wurtzite GaN (P63mc), -2% biaxial strain in the (0001) plane | GW (G0W0 from PBE) | computed VBM–CBM gap: 2.97 eV [experiment: unstrained GaN (P63mc): band gap 3.36 eV (bulk)]
Pd6GeSi2 (P-62m), +1.5% axial strain in the [11-20] direction | DFT-LDA | computed VBM–CBM gap: 0.00 eV
phi-AgIn2 (I4/mcm), biaxial ε∥ = +3.6%, (100) plane | MACE-MPA-0 (machine-learned potential) | strain energy per atom: 7.896 meV atom⁻¹ | mean biaxial stress (tension positive): 1.402 GPa
Eu2HgIn (Fm-3m) | DFT (r2SCAN) | computed VBM–CBM gap: 0.00 eV
TiTaN (Cmmm) | PET-OMat-S (machine-learned potential) | GH: 118.8 GPa | E_VRH: 305.5 GPa
Sr2PbO3 (Immm) | DFT-LDA | DOS within ~0.2 eV of EF: 0.152 states/eV per atom
zincblende Si0.5Sn0.5 | DFT-LDA | GH: 40.01 GPa | E_VRH: 99.39 GPa | ν_VRH: 0.242 | Vickers hardness HV from an empirical formula: 6.042 GPa | polycrystalline longitudinal sound velocity: 5.074 km/s
B2NP (P-3m1) | GFN1-xTB (tight binding) | K0: 91 GPa
LiAgGa2S4 (I-42m), biaxial ε∥ = -1.2%, (001) plane | DFT (PBEsol) | ε⊥ (normal to the (001) plane): 1.323 %
CoNi7Al8 (Pmmm), biaxial ε∥ = +1%, (001) plane | DFT (PBEsol) | DOS within ~0.4 eV of EF: 0.482 states/eV per atom | spin polarization P close to the Fermi level: -2.79 % | largest local magnetic moment (spin contribution): 0.427 μB
Sn2HfS6 (P-3m1) | r2SCAN+D3(BJ) | me*: 0.54 m_0
WMoO6 (Pm), +3% biaxial strain in the (001) plane, other dimensions held | rVV10 | mean biaxial stress (tension positive): 7.357 GPa
ZrMoCN (P3m1), applied [11-20]–[1-100] shear of +2.25% | SevenNet-l3i5 (machine-learned potential) | strain energy per atom: 1.589 meV atom⁻¹ | τ_shear: 1.907 GPa
ordered Hf0.25Zr0.25Ti0.5N (Pmmm), biaxial ε∥ = -0.8%, (010) plane | DFT (PBEsol) | longest Zr bond length in the first coordination shell: 2.199 Å | ε⊥ (normal to the (010) plane): 0.352 %
ordered InTe0.5Se0.5 (R3m) | PBE+D3(BJ) | elastic modulus C44: 11.03 GPa | ν_VRH: 0.262
BiSbO4 (P-1), under 5 GPa pressure | DFT (PBEsol) | computed VBM–CBM gap: 2.15 eV
W2GeSi3 (Cmmm) | DFT (PBEsol) | longest W bond length in the first coordination shell: 2.663 Å
CuIn3As2Se2 (P-4m2), -1.5% axial strain in the [110] direction | DFT (PBEsol) | unit cell dimension a: 4.207 Å | cell length c: 11.77 Å | crystallographic density Dx: 5.710 g/cm3 | average nearest-neighbor distance: 2.539 Å | shortest center-to-vertex distance in the Se coordination polyhedron: 2.415 Å | longest Se bond length in the first coordination shell: 2.636 Å
Sr3Ni2O5 (Immm), biaxial ε∥ = +2.4%, (100) plane | PBE+U | magnetic moment per atom: 0.14 μ_B/atom
BSbO4 (I41/amd) | DFT (r2SCAN) | harmonic mean of the directional hole effective masses: 1.734 m_0
VNbO4 (Cmmm) | DFT (PBEsol) | E_form: -2.59 eV/atom
ZnSn3O4 (P4mm), under 1.5 GPa pressure | revTPSS (remark: doubtful: the gap is so narrow that the bands may be crossed or inverted) | computed lowest direct band-gap energy E_dir: 1.062 eV
ordered Hf0.5Ti0.5Si2 (Amm2) | DFT-LDA | DOS within ~0.2 eV of EF: 0.241 states/eV per atom
Sc2CH2 (I-4m2) | DFT (PBEsol) | V/N: 16.7 Å³ per atom
Ge8SSe7 (Pm) | LAK | harmonic mean of the directional hole effective masses: 0.372 m_0
hexagonal Y2O2S, biaxial ε∥ = +2%, (11-20) plane | HSE03 | computed lowest direct band-gap energy E_dir: 3.957 eV
Li2TaTe2 (P-4m2) | WC | DOS within ~0.2 eV of EF: 0.780 states/eV per atom
ordered Si0.5Ge0.5 (P1), under 2.5 GPa pressure | SevenNet-0 (machine-learned potential) (remark: doubtful; without LO-TO splitting) | highest-frequency Γ mode without LO–TO splitting: 370 cm-1 [experiment: Si0.5Ge0.5 (diamond-type random alloy, Fd-3m): highest zone-centre phonon 490 cm⁻¹ (film, 300 K, Raman scattering)]
Pd5ZnSe (P4/mmm), same cell size and shape as Pd5CdSe | DFT (PBEsol) | average nearest-neighbor distance: 2.612 Å | average nearest-neighbor distance at the 12-coordinate Zn site: 2.782 Å
Sc2O3 (Pbcn) | DFT (PBEsol) | computed VBM–CBM gap: 3.53 eV [experiment: Sc2O3 (Ia-3): band gap 6.3 eV]
Cr2Te3 (P-31c) | PET-OMat-S (machine-learned potential) | V/N: 25.3 Å³ per atom [experiment: volume 24.27 Å³/atom (diffraction)]
GeTiN2 (R-3m) | MACE-MPA-0 (machine-learned potential) | lowest zone-center optical phonon frequency (negative if imaginary): -315.8 cm-1